First-principles data

At the HISS level, Pd2Al (space group C2/m) shows an average volume per atom of 15 Å³/atom. At the GGA-PBEsol level, CaCu2P4 (space group I4/mmm) shows an average volume per atom of 18 Å³/atom. At the GGA-PBEsol level, Al2BiSb (space group No. 115) shows an average volume per atom of 31 Å³/atom. At the r²SCAN level, Hg5MgS3Se3 (space group No. 156) shows an average volume per atom of 27 Å³/atom. At the r²SCAN level, Ag2BaO4Sn (space group No. 23) shows an average volume per atom of 17 Å³/atom. At the HSE level, BiNbRh (space group No. 216) shows an average volume per atom of 21 Å³/atom. Measurements on unstrained O2Ti (I41/amd) find a volume of 11.17 Å³/atom (diffraction). According to LDA, anatase (O2Ti) (uniaxial strain ε = +1.6% along [001]) has an average volume per atom of 11 Å³/atom. At the TM level, AlC2Nb3 (space group No. 194) shows an average volume per atom of 13 Å³/atom. At the PET-OMat-S (machine-learned potential) level, AlGa3InN5 (space group No. 160) (under biaxial strain of -1.6% in the (0001) plane) shows an average volume per atom of 12 Å³/atom. As measured, BaF2 (Fm-3m) has a volume of 19.86 Å³/atom (diffraction). At the LDA level, BaF2 (space group No. 189) shows an average volume per atom of 17 Å³/atom. As measured, unstrained AlO4P (P3121) has a volume of 12.86 Å³/atom (diffraction). According to LDA, AlO4P (space group No. 4) (under biaxial strain of +2.4% in the (001) plane) has an average volume per atom of 15 Å³/atom. At the PET-OMat-S (machine-learned potential) level, As2In3P (space group No. 36) shows an average volume per atom of 29 Å³/atom. According to LDA, ORb (space group No. 64) has an average volume per atom of 20 Å³/atom. At the HSE level, Ag2HgSnS3Se (space group Cm) (+1% uniaxial strain along [010]) shows an average volume per atom of 26 Å³/atom. According to vdW-DF-cx, In5Mg3Ni4 (space group No. 215) has an average volume per atom of 19 Å³/atom. According to vdW-DF3-opt1, Ru3Ti5 (space group No. 123) has an average volume per atom of 15 Å³/atom.